HSE06 predicts that β-magnesium pyrovanadate ((001) in-plane biaxial strain of +3%, no out-of-plane cell relaxation) has a calculated bandgap energy of 4.59 eV.

GW (G₀W₀@r2SCAN) predicts that PNO2F6 (space group C2/m) (at 0.5 GPa) has a calculated bandgap energy of 9.73 eV.

HSE06 predicts that Nb₄Li₃ (space group #191) has a calculated bandgap energy of 0.00 eV.

rev-vdW-DF2 gives CdSiS (space group #156) a calculated bandgap energy of 0.40 eV.

DD-r2SCANH predicts that Rb2SiSb2 (space group Ibam) (+1% biaxial strain in the (010) plane, other dimensions held) has a calculated bandgap energy of 1.56 eV.

PBEsol predicts that rutile SnO2 (space group P42/mnm) (+1.5% biaxial strain in the (100) plane) has a calculated bandgap energy of 0.77 eV. Experiment gives unstrained SnO2 (P42/mnm) a band gap of 3.6 eV (bulk).

HSE06 gives CuGaTeS (space group #9) ((001) in-plane biaxial strain of +2%, no out-of-plane cell relaxation) a calculated bandgap energy of 1.52 eV.

HSE06 gives Sr₂CdH₆ (space group #164) (same cell size and shape as Sr₂MgH₆) a calculated bandgap energy of 1.89 eV.

PBE0@PBE predicts that a sheet of Pt3S2Te2Se2 (+2% biaxial strain in its plane) has a calculated bandgap energy of 2.08 eV.

SG4 gives C₈H₁₀ (space group #61) (-4.5% isotropic strain within the (100) plane) a calculated bandgap energy of 5.62 eV.

r2SCAN gives Be₃HgS₄ (space group #215) a calculated bandgap energy of 2.71 eV.

GW (G₀W₀@r2SCAN) predicts that Sn4Se3Te (space group Pm) has a calculated bandgap energy of 0.80 eV.

DD-r2SCANH gives C12H12O4 (space group C2/m) (at 3 GPa) a calculated bandgap energy of 7.49 eV.

HSE12s gives B₂SbAs (space group #8) (+2% uniaxial deformation along [100]) a calculated bandgap energy of 1.12 eV.

optB88-vdW predicts that Ta₂Rh₂GaAl (space group #187) has a calculated bandgap energy of 0.00 eV.

rev-vdW-DF2 gives GaAlNP (space group Pmn21) a calculated bandgap energy of 0.00 eV.

r2SCAN predicts that LiMoPO (space group #51) (-2.4% isotropic strain within the (100) plane) has a calculated bandgap energy of 0.00 eV.

r2SCAN predicts that NbPd₂ (space group #71) (+2% uniaxial deformation along [100]) has a calculated bandgap energy of 0.00 eV.

OFR2 gives HfTiS₃Se (space group #6) a calculated bandgap energy of 0.20 eV.

r2SCAN predicts that Pd₃Hf (space group #221) has a calculated bandgap energy of 0.00 eV.

PBEsol gives InGa₃AlSb₅ (space group #8) (+1.5% uniaxial deformation along [11̄00]) a calculated bandgap energy of 0.00 eV.

PBE0 predicts that CdZn₃O₄ (space group #115) (-1.5% isotropic strain within the (001) plane) has a calculated bandgap energy of 2.47 eV. Experiment gives CdZn3O4 (alloy, P63mc) a band gap of 2.46 eV (film, near-band-edge luminescence).

PBEsol gives Cu2CdSnSeTe3 (space group P1) a calculated bandgap energy of 0.00 eV.

rev-vdW-DF2 predicts that AlIn2Se3 (space group P1) has a calculated bandgap energy of 0.69 eV.

M05 predicts that Pb₅Se₂S₂Te (space group #71) (same cell size and shape as Ba₅Se₂S₂Te) has a calculated bandgap energy of 1.69 eV.

HSE06 gives IrCo6Ti5 (space group Cmmm) (on the lattice of IrCo6Ni5) a calculated bandgap energy of 0.00 eV.

PBEsol+DMFT predicts that BaNi2Ga5 (space group Immm) has a calculated bandgap energy of 0.00 eV.

PBEsol predicts that Pb₂Hf₇O₁₆ (space group #148) (shear strain of +1.8% between the [11̄00] and [0001] directions) has a calculated bandgap energy of 3.31 eV.

rev-vdW-DF2 gives Y4SnSiS2 (space group I-4m2) a calculated bandgap energy of 0.00 eV.

PBEsol predicts that Ni12AlAgCu2 (space group P-1) has a calculated bandgap energy of 0.00 eV.

rev-vdW-DF2 gives hexagonal GeSb4Te7 (space group P-3m1) (+3% shear strain between [0001] and [1-100]) (remark: doubtful: the gap is so narrow that the bands may be crossed or inverted) a calculated bandgap energy of 0.09 eV. Measurements on GeSb4Te7 (amorphous) find an optical gap of 0.5 eV (film, optical transmission).

rev-vdW-DF2 predicts that Ge₄SeF₆ (space group #146) has a calculated bandgap energy of 2.51 eV.